crystal; space group; system; expt.; method; average volume per atom [Å³/atom]
Heusler Co2MnSn; -; +1.5% (001) biaxial strain; unstrained Co2MnSn (Fm-3m): volume = 13.57 Å³/atom (diffraction); r2SCAN meta-GGA; 13.4
tetragonal Ge3Ru2; -; +1.5% (001) biaxial strain; unstrained Ge3Ru2 (P-4c2): volume = 14.76 Å³/atom (diffraction); HSE06 hybrid DFT; 15.3
AlCa2Si3; Imm2; -; -; optB88-vdW; 21.2
AlAs3Ga3P; Amm2; +1.5% (001) biaxial strain; -; r2SCAN meta-GGA; 22.5
O4PbZn2; Fd-3m; -; -; MACE-MPA-0 (machine-learned potential); 12.7
GeNi3; P63/mmc; -; -; r²SCAN+SOC; 11.0
AgNiSn; I4/mmm; -; -; DFT (PBEsol); 17.0
Gadox (Gd2O2S); -; -; volume = 17.12 Å³/atom (diffraction); HSE06 hybrid DFT; 17.2
CsCuF5; Immm; -; -; r2SCAN meta-GGA; 16.2
IrMo; P4/mmm; -; IrMo (Pmma): volume = 14.64 Å³/atom (diffraction); HSEsol; 14.3
HfCuSi2; P4/nmm; -; -; PET-OMat-S (machine-learned potential); 15.3
AlC3Cr6Ga2; C2/m; -; -; DFT (PBEsol); 10.9
Nb4Mo; I4/m; +1% biaxial strain in the (001) plane; -; HSEsol; 17.1
As2YZr; C2/m; -; -; PET-MAD-S 1.6 (machine-learned potential); 22.3
sphalerite (SZn); -; ε_[001] = -1%, uniaxial; unstrained SZn (F-43m): volume = 19.09 Å³/atom (diffraction); PET-MAD-S 1.6 (machine-learned potential); 19.5
LaLuNb2O8; Cm; +1% (001) biaxial strain; -; r²SCAN+rVV10; 13.3